DFT-PBE run on Tl₂GaF₅ (No. 11) finished: average volume per atom = 20.5 Å^3/atom
r²SCAN+rVV10 run on SnF₄ (No. 141) finished: average volume per atom = 11.6 Å^3/atom [experiment: SnF4 (I4/mmm): volume = 13.01 Å³/atom (diffraction)]
DFT (r2SCAN) run on Na₃Sr₉P₇ (No. 174) finished: average volume per atom = 27.7 Å^3/atom
r²SCAN+rVV10 run on ordered AuI₀.₇₅Br₀.₂₅ (No. 8) finished: average volume per atom = 32.6 Å^3/atom
DFT (r2SCAN) run on SrMg₂Bi₂ (No. 164) finished: average volume per atom = 32.1 Å^3/atom
r²SCAN+U run on CeGdSc₂O₆ (No. 26) finished: average volume per atom = 12.8 Å^3/atom
r²SCAN+U run on He₂NiFeF₆ (No. 123) finished: average volume per atom = 11.0 Å^3/atom
r²SCAN+rVV10 run on AgAuBr₂ (No. 12) finished: average volume per atom = 27.0 Å^3/atom